DFT results

| Compound | Space group | System | Method | Result | expt. |
|---|---|---|---|---|---|
| Nb5N7 | Immm | - | PBEsol | E_form -1.1 eV per atom | - |
| NaBaNiGe | Cmcm | - | r2SCAN, for the best-conducting or the mean polarisation | energy ħω_pl of the lowest plasma resonance (highest-conductivity or mean polarisation) 8.37 eV | - |
| Ni3Ga2Ge | P6/mmm | - | r2SCAN | r2SCAN square-wire resistivity ρ (w = 8 nm, T = 300 K) 10.7 micro-ohm cm | - |
| caesium silver antimony chloride double perovskite | - | - | a calculation of effective masses (r2SCAN on HSE06+D3's structure, without spin-orbit coupling) | lowest hole effective mass in any crystal direction 0.43 m_e; maximum eigenvalue of the hole effective-mass tensor 0.43 m_e; energy separation between the highest and second-highest valence bands at the VBM k-point 1.36 eV; smallest vertical gap to the next band up among states near the conduction band edge 1.93 eV; smallest energy separation to the next band among states near the valence band maximum 1.26 eV | - |
| Zr3ZnC | Pm-3m | - | PBEsol | D_calc 6.53 g/cm3; density of states at the Fermi level 0.48 per eV per atom | - |
| LiLuO2 | I4_1/amd | - | r2SCAN | high-frequency dielectric constant 3.65; minimum optical vibrational frequency 119 cm^-1; highest optical phonon frequency for q → 0 including the nonanalytic term 681 cm^-1; frequency of Li vibrating in phase with its periodic images 285 cm^-1 | - |
| Ba2LaN2Cl | Pc | start: r²SCAN | GW (G0W0@r2SCAN) | computed E_gap 2.1 eV | - |
| Rb2LiGaF6 | R-3m | - | r2SCAN | E_form -3.1 eV per atom | - |
| Li3SrNi3N3 | Pmm2 | - | r2SCAN+rVV10, from the Fermi surface | mean plasma frequency 5.00 eV | - |
| Ba4OBr3Cl3 | P6_3mc | - | r2SCAN+rVV10 | max. k_t² 6.4 %; maximum longitudinal piezoelectric strain coefficient 24.2 pC/N; piezoelectric coefficient e_33 along the direction of its maximum 0.39 C/m2; maximum e31,f 0.41 C/m2; maximum piezoelectric voltage constant g_33 280.0 mV m/N; maximum energy harvesting figure of merit e31,f²/ε 2.1 GPa | - |
| CsB3O5 (caesium triborate) | P2_12_12_1 | - | r2SCAN | clamped-ion permittivity ε_∞ computed with the r2SCAN functional 2.44 | - |
| Ti2CF2 | R-3m | - | r2SCAN+rVV10 | volume 11 Å³ per atom | - |
| AuScO2 | R-3m | - | r2SCAN+rVV10 | volume 14 Å³ per atom | - |
| Gd3Co7Ni2B6 | Cmmm | - | r2SCAN | volume 11 Å³ per atom | - |
| BaAu2Si2 | I4/mmm | - | anisotropic Eliashberg theory in r2SCAN | T_c (anisotropic Eliashberg, r2SCAN) 2.0 K | - |
| HP-Bi2O3 | P31c | - | r2SCAN+rVV10 | volume 15 Å³ per atom | Bi2O3 (P-421c): volume 16.91 Å³/atom (diffraction) |